Bi2Se (space group P-3m1) by rev-vdW-DF2 -> mean atomic volume 31 A^3/atom
Mn3Ga9Si (space group No. 194), no spin by r2SCAN -> mean atomic volume 14 A^3/atom
In27As26N (space group No. 1) by HSE06 -> mean atomic volume 28 A^3/atom
Y2Si3O3N4 (space group P21) by r2SCAN -> mean atomic volume 12 A^3/atom
La3Pd4Ga4 (space group No. 71) by r2SCAN -> mean atomic volume 22 A^3/atom
Zn3Bi4Sb2 (space group No. 2) by PBEsol -> mean atomic volume 26 A^3/atom
Ag2Al2TeSe3 (space group No. 5) by r2SCAN+rVV10 -> mean atomic volume 26 A^3/atom
Ba2Ga3Ge (space group No. 25) by r2SCAN+rVV10 -> mean atomic volume 28 A^3/atom
SrCu4F12 (space group No. 204) by r2SCAN -> mean atomic volume 13 A^3/atom
Na4SeS (space group P4/mmm) by r2SCAN+rVV10 -> mean atomic volume 24 A^3/atom
Ag24P36H (space group No. 12) by r2SCAN -> mean atomic volume 19 A^3/atom
BaLaPd2Sb2 (space group No. 164) by r2SCAN+rVV10 -> mean atomic volume 27 A^3/atom
La4Ni3Rh (space group No. 25) by MS2 -> mean atomic volume 22 A^3/atom
LuGaN2 (space group Pna21) by HSE06 -> mean atomic volume 14 A^3/atom
MgCd2ZnTe4 (space group No. 82) by HSE06 -> mean atomic volume 33 A^3/atom
Ni3Ge (space group No. 194) by r2SCAN -> mean atomic volume 11 A^3/atom
W24Mo7Ge (space group Fm-3m) by r2SCAN -> mean atomic volume 16 A^3/atom
Rb2CaCl4 (space group No. 139) by r2SCAN+rVV10 -> mean atomic volume 33 A^3/atom
Hf2Si (space group I4/mcm) by PBEsol -> mean atomic volume 18 A^3/atom
VHSe2 (space group No. 160) by r2SCAN+rVV10 -> mean atomic volume 15 A^3/atom
AcTaO4 (space group Cmc21) by r2SCAN -> mean atomic volume 14 A^3/atom
Si5O(PO4)6 (space group No. 148) by HSE06 -> mean atomic volume 12 A^3/atom
MgAgSb (space group I-4c2) by r2SCAN+rVV10 -> mean atomic volume 22 A^3/atom; vs experiment: volume 22.27 Å³/atom (diffraction)
Zr4C3Bi (space group P63/mmc) by r2SCAN -> mean atomic volume 16 A^3/atom
Ag2BeSnSe4 (space group No. 82) by r2SCAN -> mean atomic volume 24 A^3/atom
NaTbSe4 (space group No. 125) by r2SCAN -> mean atomic volume 24 A^3/atom
double perovskite Ba2MgMoO6 by r2SCAN+rVV10 -> mean atomic volume 13 A^3/atom
half-Heusler YPdBi by r2SCAN+rVV10 -> mean atomic volume 25 A^3/atom
BaNiF4 (space group No. 36) by HSE06 -> mean atomic volume 15 A^3/atom; vs experiment: volume 14.59 Å³/atom (296 K, diffraction)
Nd2Ir2O7 pyrochlore by r2SCAN -> mean atomic volume 13 A^3/atom
TaMo7F48 (space group Immm) by HSE06+D3 -> mean atomic volume 18 A^3/atom
Ru2VGa (space group No. 225) by PBEsol -> mean atomic volume 13 A^3/atom